Experiment gives GaP (P63mc) a band gap of 2.19 eV (nanostructure, film, 10 K, photoluminescence excitation). TASK predicts that wurtzite GaP [P63mc] (at 1.5 GPa) has a calculated direct band gap of 2.317 eV.

SevenNet-0 (machine-learned potential) gives NaMoIn2F6 [Fm-3m] a lowest Γ-point phonon frequency excluding acoustic modes (imaginary reported as negative) of -78.09 1/cm.

CAM-B3LYP predicts that CoSr2BaSi2O8 [#164] (remark: doubtful: the result may have an error that comes from the set-up or the analysis; without LO-TO splitting) has a maximum zone-center phonon frequency (no LO-TO splitting) of 1025 1/cm.

r²SCAN predicts that L10 NiFe [P4/mmm] (-3% uniaxial strain along [100]) (remark: without LO-TO splitting) has a maximum zone-center phonon frequency (no LO-TO splitting) of 308 1/cm.

MS-B86bl gives Ti2CGe [#160] a DOS within ~0.2 eV of EF of 0.430 states/eV per atom and an average vF of 4.724 10⁵ m/s.

N12 gives Co10SiGe [Imm2] a net spin moment of 0.99 μB/atom.

optB86b-vdW predicts that ZrVN2 [P-6] has a DOS within ~0.4 eV of EF of 0.480 states/eV per atom.

LDA gives InGaAl2P4 [P-4m2] (remark: doubtful: it includes the strain energy of another functional's geometry) a formation energy from the elements of -0.44 eV/atom.